First-principles data

Formula	Symmetry	System	Method	Remark	Result	expt.
(11-20)-oriented rhombohedral Nb2CN surface	R-3m	film thickness 7.8 Å	PBEsol	-	DOS within ~0.2 eV of E_F 0.423 states/eV per atom	-
(11-20)-oriented delta1-molybdenum mononitride surface	-	film thickness 8.6 Å	PBEsol	-	DOS within ~0.2 eV of E_F 0.623 states/eV per atom	-
(10-10)-oriented CuPt-type PtAg surface	-	film thickness 6.5 Å	WC	-	DOS within ~0.2 eV of E_F 0.623 states/eV per atom	-
(110)-oriented B2 TiRu surface	-	film thickness 10.8 Å	PBEsol	-	DOS within ~0.2 eV of E_F 0.677 states/eV per atom	-
SrAl4	-	(100) film, about 11 Å thick, with Ga for the outermost Al	PBEsol	-	DOS within ~0.2 eV of E_F 0.390 states/eV per atom	-
(100)-oriented C54 titanium disilicide surface	-	film thickness 5.9 Å	PBEsol	-	DOS within ~0.2 eV of E_F 0.710 states/eV per atom	-
(010)-oriented orthorhombic HfWO4 surface	Cmmm	film thickness 13.9 Å	PBEsol	-	DOS within ~0.2 eV of E_F 0.711 states/eV per atom	-
(100)-oriented MnP-type platinum silicide surface	-	film thickness 8.4 Å	PBEsol	-	DOS within ~0.2 eV of E_F 0.342 states/eV per atom	-
FeNi3B2	Fmm2	-	LDA	not the ground state	DOS within ~0.2 eV of E_F 0.780 states/eV per atom; electron spin polarization in an energy window around E_F -29.84 %; largest on-site spin moment 1.929 μB	-
(010)-oriented orthorhombic Fe2CoPt surface	Immm	film thickness 4.3 Å	r2SCAN	-	DOS within ~0.2 eV of E_F 0.753 states/eV per atom; electron spin polarization in an energy window around E_F -67.24 %; largest on-site spin moment 3.228 μB	-
(11-20)-oriented 1H-CaAlSi surface	-	film thickness 10.5 Å	r2SCAN	-	DOS within ~0.2 eV of E_F 0.405 states/eV per atom	-
(100)-oriented tetragonal LiAl3 surface	I4/mmm	film thickness 10.1 Å	PBE	-	DOS within ~0.2 eV of E_F 0.397 states/eV per atom	-
orthorhombic dinickel silicide (Ni2Si)	Pnma	(010) facet, film thickness 5.6 Å	PBE	-	DOS within ~0.2 eV of E_F 0.615 states/eV per atom	-
La3Sc	-	thin (0001)-oriented layer, around 8 Å in thickness	AM05	-	DOS within ~0.2 eV of E_F 1.952 states/eV per atom	-
(001)-oriented orthorhombic TaW2 surface	Fmmm	film thickness 13.5 Å	PBE	-	DOS within ~0.2 eV of E_F 0.624 states/eV per atom	-
(110)-oriented orthorhombic Fe2PtPd surface	Pmmm	film thickness 6.5 Å	PBE	-	DOS within ~0.2 eV of E_F 0.852 states/eV per atom; electron spin polarization in an energy window around E_F -65.88 %; largest on-site spin moment 3.035 μB	-
(10-10)-oriented trigonal In6PSb5 surface	P-3m1	film thickness 7.3 Å	r2SCAN	-	DOS within ~0.2 eV of E_F 0.337 states/eV per atom	-
MoSi2-type Hf2Cu	I4/mmm	(001) surface, 5.6 Å film	PBEsol	-	DOS within ~0.2 eV of E_F 2.321 states/eV per atom	-
(100)-oriented monoclinic CoCu surface	C2/m	film thickness 14.4 Å	PBE	-	DOS within ~0.2 eV of E_F 0.987 states/eV per atom; electron spin polarization in an energy window around E_F -65.42 %; largest on-site spin moment 1.724 μB	-
(110)-oriented tetragonal PtNiGeSi surface	P4mm	film thickness 4.7 Å	PBEsol	-	DOS within ~0.2 eV of E_F 0.311 states/eV per atom	-
Co3Pt	Pm-3m	(111) surface, 8.3 Å film	r2SCAN	-	DOS within ~0.2 eV of E_F 0.946 states/eV per atom; electron spin polarization in an energy window around E_F -74.23 %; largest on-site spin moment 2.000 μB	-
(110)-oriented tetragonal TiZrN2 surface	P4/mmm	film thickness 11.0 Å	optB88-vdW	-	DOS within ~0.2 eV of E_F 0.453 states/eV per atom	-
(10-10)-oriented trigonal HfTa2C3 surface	P-3m1	film thickness 11.0 Å	PBE	-	DOS within ~0.2 eV of E_F 0.293 states/eV per atom	-
tetragonal CuZnAl4	I422	-	PBE+D3(BJ)	-	DOS within ~0.2 eV of E_F 0.277 states/eV per atom	-
(110)-oriented rock-salt titanium carbide surface	-	film thickness 9.1 Å	PBEsol	-	DOS within ~0.2 eV of E_F 0.393 states/eV per atom	-
(11-20)-oriented hexagonal CoAg surface	P-6m2	film thickness 6.8 Å	RPBE	-	DOS within ~0.2 eV of E_F 1.137 states/eV per atom; electron spin polarization in an energy window around E_F -68.82 %; largest on-site spin moment 1.935 μB	-
hcp nickel	P6_3/mmc	-	PBEsol	-	DOS within ~0.2 eV of E_F 1.965 states/eV per atom; electron spin polarization in an energy window around E_F -83.29 %; largest on-site spin moment 0.671 μB	Ni (Fm-3m): ordered moment 0.6 μB (for Ni, reduced to saturation at 0 K)
(110)-oriented B19 TiAu surface	Pmma	film thickness 7.3 Å	r2SCAN	-	DOS within ~0.2 eV of E_F 0.825 states/eV per atom; electron spin polarization in an energy window around E_F 27.35 %; largest on-site spin moment 0.950 μB	-
(010)-oriented orthorhombic NbWMo surface	Fmm2	film thickness 9.0 Å	PBEsol	-	DOS within ~0.2 eV of E_F 0.758 states/eV per atom	-
Fe	Fm-3m	(111) surface, 5.9 Å film	LDA	doubtful	DOS within ~0.2 eV of E_F 1.565 states/eV per atom	-
Ti	-	(10-10) film, about 11 Å thick	PBEsol	-	DOS within ~0.2 eV of E_F 1.339 states/eV per atom	-
monoclinic Ti5C2N3	C2/m	-	PBEsol	-	DOS within ~0.2 eV of E_F 0.334 states/eV per atom	-